formula  space group  system  method  remark  result  experiment
TiCu3S4 (titanium copper sulfide)  I-42m  Va_Cu⁰ (site 2 of 2), 32-atom simulation cell  DFT (PBEsol)  -  electronic DOS in a window of about ±0.4 eV centered on the Fermi energy 0.750 states/eV per atom  -
NaGaAs (sodium gallium arsenide)  C2/m  (001) slab, film 21.3 angstroms in thickness  vdW-DF-C09  doubtful: it includes the strain energy of another functional's geometry  surface energy per unit area 0.34 J m⁻²  -
intermetallic YAg8  I4/mmm  -  DFT (PBEsol)  without LO-TO splitting  highest optical phonon frequency at Γ 172 1/cm  -
intermetallic AuInSn  Cm  Zn_In (site 2 of 4), 1 out of 12  DFT (PBEsol)  -  unit-cell parameter a 8.017 Å; lattice constant b 4.626 Å; c 15.64 Å; average distance from the impurity site to the 4 nearest atoms 2.769 Å; volume change per atom -0.922 %  -
HfNiZn11  P-1  neutral Zn vacancy (next to 2 Ni and 8 Zn), 26-atom cell, from the pure elements  r²SCAN+SOC  -  ΔEf 1.05 eV  -
TaW2Mo2  R-3m  (0001) surface, 13.7 Å film  r²SCAN+SOC  -  work function 4.03 eV  -
ordered Cd0.2Zn0.8O  I-4  -  WC  -  mh* (harmonic average over directions) 0.266 m_e  -
intermetallic YRhAl5  P4/mmm  Al_Y⁰, 56-atom simulation cell  DFT (r2SCAN)  -  average outward displacement of the defect's nearest neighbors -0.074 Å; largest displacement magnitude among host-lattice atoms 0.088 Å  -
Mg2Cd2ZnTe5  Cm  -  hybrid DFT (HSE06)  -  calculated largest Eg near the Fermi energy 1.968 eV; calculated gap between the highest occupied and lowest unoccupied levels 1.968 eV  -
silver tetraiodomercurate  P-42m  -  hybrid DFT (HSE06)  -  calculated largest Eg near the Fermi energy 2.181 eV; calculated gap between the highest occupied and lowest unoccupied levels 2.181 eV  Ag2HgI4 (I-4): band gap 2.45 eV (nanostructure, diffuse reflectance)
monoclinic indium vanadate  C2/m  Te_In (site 1 of 2), 12.5% Te substitution  BEEF-vdW  -  total magnetization of the cell 1.002 Bohr magnetons; highest spin moment of any atom 0.312 Bohr magnetons  -
calcium metasilicate  Cmcm  -  hybrid DFT (HSE06)  -  formation energy -2.81 eV per atom  CaSiO3 (P-1): formation enthalpy -1635 kJ/mol (298 K, Kubaschewski's thermochemical tables)
Ca3Pd2In3Ge  P-62m  (10-10) surface, 6.6 Å film  DFT (r2SCAN)  -  work function 2.95 eV  -
Sc2Pt3CuSi4 (scandium platinum copper silicide)  P-4m2  Si_i⁰, 40-atom simulation cell  rev-vdW-DF2  -  electronic DOS in a window of about ±0.4 eV centered on the Fermi energy 0.366 states/eV per atom  -
Ta5Sb4 (tantalum antimonide)  I4/m  Ta_Sb⁰, 27-atom simulation cell  DFT (r2SCAN)  -  average outward displacement of the defect's nearest neighbors -0.053 Å; largest displacement magnitude among host-lattice atoms 0.130 Å  -
RhPdAs  P4/nmm  (100) surface, 7.7 Å film  DFT (PBEsol)  -  electronic DOS in a window of about ±0.2 eV centered on the Fermi energy 0.534 states/eV per atom  -
LiH2N  -  Ni_Li in a sheet, 12.5% Ni substitution  hybrid DFT (HSE06)  doubtful: the cells may differ in a second way, such as a distortion that only some of them made, so their differences needn't come from the stated change  average distance from the impurity site to the 10 nearest atoms 2.340 Å  -
PtSn2Nb2S10 (platinum tin niobium sulfide)  Cm  isolated sheet, 1 monolayer  HISS  -  CBM depth below vacuum 5.67 eV  -
Hf5Co2Sb (hafnium cobalt antimonide)  Fmmm  Zr_Hf (3-fold site), 1 out of 20  DFT (r2SCAN)  -  unit-cell parameter a 9.908 Å; lattice constant b 9.911 Å; c 12.66 Å; average distance from the impurity site to the 3 nearest atoms 2.651 Å; volume change per atom 0.172 %  -
intermetallic Pd2Cd3In3  Amm2  -  PET-OMat-S (machine-learned potential)  -  volume per atom 21.4 Å3/atom  -
AuBi2Sb (gold bismuth antimonide)  R-3m  -  EV93  -  electronic DOS in a window of about ±0.2 eV centered on the Fermi energy 0.472 states/eV per atom; average band velocity magnitude at EF 11.74 10⁵ m/s  -
Pt5CuP (platinum copper phosphide)  P4/mmm  -  DFT (r2SCAN)  -  electronic DOS in a window of about ±0.4 eV centered on the Fermi energy 0.702 states/eV per atom  -
CaZrV2O8 (calcium zirconium vanadium oxide)  I-4m2  (100) slab, film 10.5 angstroms in thickness  LDA+U  -  CBM depth below vacuum 4.78 eV  -
Mn5Ga6  Immm  -  r²SCAN+rVV10  doubtful: it includes the strain energy of another functional's geometry  formation energy -0.20 eV per atom  -
KNiRhCl6 (potassium nickel rhodium chloride)  P312  -  hybrid DFT (HSE06)  -  calculated largest Eg near the Fermi energy 3.555 eV; calculated gap between the highest occupied and lowest unoccupied levels 3.555 eV; highest spin moment of any atom 1.662 Bohr magnetons  -
vacancy-ordered double perovskite rubidium hexachlorozirconate  -  (111) slab, film 11.7 angstroms in thickness  DFT-LDA  -  CBM depth below vacuum 3.52 eV  -
Cs2RbI3 (cesium rubidium iodide)  Immm  (100) slab, film 10.6 angstroms in thickness  HSE12s  -  calculated band gap 4.34 eV  -
V2Nb2C3Si  P3m1  Ta_V (site 3 of 4), 25% Ta substitution  DFT (PBEsol)  -  electronic DOS in a window of about ±0.4 eV centered on the Fermi energy 0.496 states/eV per atom  -
intermetallic Pt5Al  C2/m  -  DFT (r2SCAN)  -  electronic DOS in a window of about ±0.4 eV centered on the Fermi energy 0.742 states/eV per atom  -
Ga6PAs2Sb3  Cm  -  DFT (r2SCAN)  -  volume per atom 25.2 Å3/atom  -
Y3RhO7 (yttrium rhodium oxide)  C2221  -  SevenNet-l3i5 (machine-learned potential)  -  VRH shear modulus G 50.61 GPa; Young's modulus (Voigt–Reuss–Hill average) 135.1 GPa; highest Γ-point phonon frequency of the simulation cell 609.7 1/cm; polycrystalline Poisson's ratio ν (Hill average) 0.334; longitudinal sound speed in the polycrystalline material 6.106 km/s; vt (polycrystal) 3.046 km/s  -
VWGeSi3  P4mm  -  hybrid DFT (HSE06)  doubtful: it includes the strain energy of another functional's geometry  formation energy -0.31 eV per atom  -